Calculated properties

Al₅Ir₃Pt₂ [#123]
functional: DFT (PBEsol)
volume: 13.8 Å³ per atom

Ni₈W [#139]
functional: HSE12
volume: 10.8 Å³ per atom

α-BFO
functional: DFT (r2SCAN)
volume: 12.4 Å³ per atom
experiment: volume = 12.47 Å³/atom (295 K, diffraction)

Ge₂Mo₂W [#127]
functional: SOGGA
volume: 14.9 Å³ per atom

Ni₃Sb [#221]
functional: DFT (r2SCAN)
volume: 12.6 Å³ per atom
experiment: Ni3Sb (Pmmn): volume = 13.02 Å³/atom (diffraction)

Ni₈Si [#139]
functional: DFT (PBEsol)
volume: 10.3 Å³ per atom

Mg₄S₇Sn₃ [#44], at 1.5 GPa
functional: PET-OMat-S+D3(BJ) (machine-learned potential)
volume: 19.9 Å³ per atom

AgAuS₄SiZn [#82], +1% biaxial strain in the (001) plane
functional: DFT (PBEsol)
volume: 20.3 Å³ per atom

nitrogen [#63], at 3 GPa
functional: HSE06+D3(BJ)
volume: 15.4 Å³ per atom

MgMnSi [#129]
functional: hybrid DFT (HSE06)
remark: doubtful
volume: 18.0 Å³ per atom

In4Sn4BiSb3 [Cm]
functional: DFT (PBEsol)
volume: 28.7 Å³ per atom

Sn3Ge2Pb7 [P3m1]
functional: DFT (r2SCAN)
volume: 37.0 Å³ per atom

O2BrF [Cc]
functional: r²SCAN+D3(BJ)
remark: doubtful: two programs disagree under rev-vdW-DF2
volume: 15.9 Å³ per atom

CdTa₂ [#69]
functional: DFT (PBEsol)
volume: 18.3 Å³ per atom

As₄CaMg₅ [#164]
functional: DFT (r2SCAN)
volume: 22.2 Å³ per atom

tetragonal perovskite strontium hafnate, +1.5% uniaxial strain along [110]
functional: PET-MAD-S 1.6 (machine-learned potential)
volume: 13.8 Å³ per atom

Cr2Al [I4/mcm]
functional: WC
volume: 12.9 Å³ per atom

AlBCu₄Ga₂S₈ [#5], -1.5% biaxial strain in the (001) plane
functional: MACE-MPA-0 (machine-learned potential)
volume: 17.4 Å³ per atom

YCuNiGe2 [I-4m2]
functional: MACE-MPA-0 (machine-learned potential)
volume: 16.6 Å³ per atom

BaOsFeO6 [P-31m]
functional: PET-OMat-S (machine-learned potential)
volume: 15.3 Å³ per atom

Be₃CdS₃Se [#38]
functional: DFT (r2SCAN)
volume: 17.8 Å³ per atom

AgGeInSe₄ [#82]
functional: hybrid DFT (HSE06)
volume: 27.0 Å³ per atom

Ba₂MoO₈W [#82]
functional: DFT (r2SCAN)
volume: 16.8 Å³ per atom

C₂Cr₄GaNi [#187]
functional: rSCAN
volume: 10.5 Å³ per atom

ordered Ge₀.₁₂₅Si₀.₈₇₅ [#8], -1.6% biaxial strain in the (010) plane
functional: DFT (r2SCAN)
volume: 19.9 Å³ per atom

Al₂S₄Te [#12]
functional: HSE06+D3
volume: 24.2 Å³ per atom

C₃H₆Se [#14]
functional: r²SCAN+D3(BJ)
volume: 9.6 Å³ per atom

Fe5Co2Pt [R3m]
functional: hybrid DFT (HSE06)
volume: 12.7 Å³ per atom

HfMo₇ [#123]
functional: MACE-MPA-0 (machine-learned potential)
volume: 16.3 Å³ per atom

Pb₃SSn₃Te₅ [#8], -0.8% biaxial strain in the (001) plane
functional: PET-MAD-S 1.6 (machine-learned potential)
volume: 32.6 Å³ per atom

Co₇Ir [#139]
functional: DFT (PBEsol)
remark: doubtful: it relaxed to a cell whose proportions differ from the given one's by over 8%
volume: 11.1 Å³ per atom

AgBaGaMg [#160]
functional: PET-OMAD-S (machine-learned potential)
volume: 27.6 Å³ per atom